Simulation summary

PBE predicts that zinc-blende AlP (biaxially strained by -0.8% in the (110) plane) has a theoretical direct gap E_g,dir of 3.281 eV. In the lab, unstrained AlP (F-43m) shows a smallest direct gap of 3.62 eV (experimental value from Madelung's handbook). GW (G0W0@PBE) gives wurtzite AlN (P63mc) a theoretical direct gap E_g,dir of 5.652 eV. In experiments on it, the band gap is 6.2 eV (adamantine, 300 K). PBE predicts that N2 Sc1 Y1 (R3m) (keeping the ScInN2 lattice) has a theoretical direct gap E_g,dir of 2.252 eV. LDA predicts that loellingite FeAs2 (+3% [100] uniaxial strain, lateral dimensions fixed) has a theoretical direct gap E_g,dir of 0.416 eV. PBE predicts that diamond-cubic Ge (Fd-3m) (under 3 GPa pressure) has a theoretical direct gap E_g,dir of 0.346 eV. r2SCAN predicts that Al2 Ga1 P3 (I-4m2) has a theoretical direct gap E_g,dir of 2.174 eV. HSE06@PBE predicts that defect chalcopyrite ZnIn2Se4 has a theoretical direct gap E_g,dir of 1.784 eV. In the lab, it shows a smallest direct gap of 1.82 eV (thiogallate, 300 K, optical). r2SCAN gives antifluorite Rb2Se (Fm-3m) (biaxially strained by +1.5% in the (001) plane) a theoretical direct gap E_g,dir of 2.437 eV.